First-principles data

When HfTiO4 (hafnium titanium oxide) (No. 119) is calculated with SevenNet-l3i5 (machine-learned potential), the volume is 13 Å³/atom.

We ran rigid-ion Morse (force field) on MgZnSi2O6 (No. 8) and found that its volume is 10 Å³/atom.

We ran GGA-PBEsol on Sr6CN2Te (P4/mmm) (at 3 GPa) and found that its volume is 24 Å³/atom.

When intermetallic IrCo4Al7 (No. 47) (under biaxial strain of +1% in the (001) plane) is calculated with GGA-PBE, the volume is 15 Å³/atom.

We ran DFT-LDA on α-Ga2O3 (+1.5% [1-100] uniaxial strain) and found that its volume is 10 Å³/atom. Measurements on unstrained Ga2O3 (C2/m) find a volume of 10.44 Å³/atom (273 K, diffraction).

We ran GGA-PBEsol on hexagonal perovskite RbNiCl3 (under biaxial strain of -2% in the (0001) plane) and found that its volume is 23 Å³/atom. As measured, unstrained RbNiCl3 (P63/mmc) has a volume of 24.74 Å³/atom (diffraction).

We ran MACE-MPA-0 (machine-learned potential) on Sc5InN6 (scandium indium nitride) (No. 10) and found that its volume is 12 Å³/atom.

We ran GGA-PBEsol on Te4Se5 (No. 1) (under biaxial strain of -0.75% in the (100) plane) and found that its volume is 27 Å³/atom.